Simulation summary

BLYP predicts that hauerite (MnS2) [Pa-3] has a mean atomic volume of 19.5 Å³/atom. Experimentally, MnS2 (Pa-3) has a volume of 18.76 Å³/atom (diffraction).